Computed values

crystal, symmetry, system, method, remark, highest Γ-point phonon frequency [cm^-1], measured
Ti6GaSn, P-6m2, -, PET-OMat-S (machine-learned potential), without LO-TO splitting, 266, -
NaAgSe, P4/nmm, -, WC, without LO-TO splitting, 169, -
Pb2CrReO6, Fm-3m, -, SevenNet-l3i5 (machine-learned potential), without LO-TO splitting, 693, -
ordered GeS0.5Se0.5, -, "isolated sheet, biaxial strain ε∥ = +1%", LDA, without LO-TO splitting, 315, -
cubic antiperovskite Na3OCl, -, +2% isotropic strain within the (001) plane, LDA, without LO-TO splitting, 467, -
ordered Sn0.5Ge0.5, P6_3mc, "ε_[0001] = -2.4%, uniaxial", GFN1-xTB (tight binding), without LO-TO splitting, 237, -
NaCl-type LiBr, -, -, PBE, without LO-TO splitting, 142, "LiBr (Fm-3m): highest zone-centre phonon = 170 cm⁻¹ (film, far-infrared transmission)"
Ga2TeSe, -, sheet, LDA, without LO-TO splitting, 303, -
InGaAlSb3, Imm2, -, PBE, without LO-TO splitting, 306, -
InGaS2, P-6m2, +1.5% biaxial strain in the (0001) plane, MACE-MPA-0+D3(BJ) (machine-learned potential), without LO-TO splitting, 314, -
ZrMoN2, R-3m, -, PET-OMat-S (machine-learned potential), without LO-TO splitting, 550, -
ZrSSe, -, sheet, PBE, without LO-TO splitting, 312, -
Pb3HfZr2O9, P3m1, -1.5% isotropic strain within the (0001) plane, PBEsol, without LO-TO splitting, 806, -
Bi2CSe, Cm, -, SevenNet-l3i5 (machine-learned potential), doubtful: this method may have relaxed the cell to another structure than the given one; without LO-TO splitting, 342, -
NiAl7, I4/mmm, -, PET-OMAD-S (machine-learned potential), without LO-TO splitting, 362, -
ordered Si0.5Ge0.5, P-3m1, +4.5% isotropic strain within the (0001) plane, GFN1-xTB (tight binding), without LO-TO splitting, 340, "Si0.5Ge0.5 (diamond-type random alloy, Fd-3m): highest zone-centre phonon = 490 cm⁻¹ (film, 300 K, Raman scattering)"